Simulation summary

Measurements on Ga2O3 (β, monoclinic) find a band gap of 4.6 eV (direct, approximate). DD-RSH-CAM predicts that Ga2O3 (gallia) (space group R3m) has a theoretical band gap of 4.96 eV.

HSE06 predicts that ordered Ga0.25Al0.75As0.5P0.25Sb0.25 (space group Pm) (under biaxial strain of +0.5% in the (001) plane) has a theoretical band gap of 0.95 eV.

r2SCAN+D3(BJ)-ATM gives Ca2In4S5O3 (space group Cm) a theoretical band gap of 1.58 eV.

HSE06 predicts that OsRuAs4 (space group P2/m) has a theoretical band gap of 1.11 eV.

B3LYP gives LuYO3 (space group P2_1/m) (in the LaYO3 lattice) a theoretical band gap of 4.74 eV.

Measurements on NbNO (P21/c) find a band gap of 2.1 eV (film). OFR2 predicts that baddeleyite-type NbNO (space group P2_1/c) (under biaxial strain of +1.5% in the (010) plane) has a theoretical band gap of 1.80 eV.

HISS predicts that AgTeF6 (space group Fm-3m) (under biaxial strain of +0.8% in the (111) plane) has a theoretical band gap of 0.00 eV.

HISS+SOC predicts that In2Te (space group R-3m) (at 4 GPa) has a theoretical band gap of 0.00 eV.

AM05 predicts that CoNi3Cu2Sn2 (space group Fmmm) (pressure: 1.5 GPa) has a theoretical band gap of 0.00 eV.

Experimentally, YNi2B2C (I4/mmm) has a band gap of 0 eV (a metal, no gap). r2SCAN+rVV10 gives YNi2B2C (yttrium nickel borocarbide) (space group I4/mmm) a theoretical band gap of 0.00 eV.

r2SCAN predicts that MgPbF6 (space group R-3) has a theoretical band gap of 4.05 eV.

r2SCAN+D3(BJ)-ATM+SOC gives Pt4Pd3In (space group I4/mmm) (in the Pt4Pd3Al lattice) a theoretical band gap of 0.00 eV.

r2SCAN gives D022 vanadium trialuminide (under uniaxial strain of -1.6% in the [100] direction) a theoretical band gap of 0.00 eV.

HSE06 predicts that ZrNiCuAl (space group F-43m) (under biaxial strain of -0.75% in the (001) plane) has a theoretical band gap of 0.00 eV.

HSE06+D3 gives CaN2Cl2 (space group C2/m) (biaxially strained by +2.4% in the (001) plane, cell otherwise fixed) a theoretical band gap of 7.13 eV.

vdW-DF gives Ti3Rh (space group Cmcm) a theoretical band gap of 0.00 eV.

In experiments on unstrained CdGeP2 (chalcopyrite, I-42d), the band gap is 1.72 eV. HSE06 predicts that chalcopyrite CdGeP2 (space group I-42d) (-3% biaxial strain in the (110) plane, other dimensions held) has a theoretical band gap of 1.75 eV.

HSE06 gives Ag2NaAsSe4 (space group I-4) a theoretical band gap of 1.26 eV.

HSE03 predicts that Si3CSn2 (space group Imm2) (under biaxial strain of +0.75% in the (100) plane) has a theoretical band gap of 0.00 eV.

Measurements on CdGa2O4 (Fd-3m) find a band gap of 3.5 eV (powder, diffuse reflectance). HSE06 gives spinel CdGa2O4 (space group Fd-3m) a theoretical band gap of 3.42 eV.

HSE06 gives Zn3PI3 (space group Pm) a theoretical band gap of 3.03 eV.

HISS gives ordered PbHf0.5Zr0.5O3 (space group P1) (pressure: 6 GPa) a theoretical band gap of 4.18 eV.

When Zn0.25Cd0.75O (alloy, Fm-3m) is measured, the optical gap is 2.8 eV. HSEsol gives ordered Zn0.25Cd0.75O (space group Pmmm) a theoretical band gap of 0.88 eV.

HSE06 predicts that CaSn2S3 (space group I4/mmm) (remark: doubtful) has a theoretical band gap of 0.46 eV.

MS-B86bl gives WRuAl2 (space group P4/mmm) a theoretical band gap of 0.00 eV.

HSE06 predicts that SnZr3CGe3 (space group P3m1) has a theoretical band gap of 0.00 eV.

TASK predicts that KLiCdTe2 (space group I-4m2) has a theoretical band gap of 2.81 eV.

Measurements on Zr2Ir (I4/mcm) find a band gap of 0 eV (a metal, no gap). r2SCAN gives Zr2Ir (space group I4/mmm) a theoretical band gap of 0.00 eV.

HISS gives LiC2O2 (space group C2/m) a theoretical band gap of 4.15 eV.

r2SCAN gives SrPbCu2O2S2 (space group P3m1) a theoretical band gap of 0.00 eV.

HSE06+D3 gives SiCl4 (tetrachlorosilane) (space group I-42m) a theoretical band gap of 7.20 eV.

r2SCAN gives Nb4As3P (space group C2) a theoretical band gap of 0.00 eV.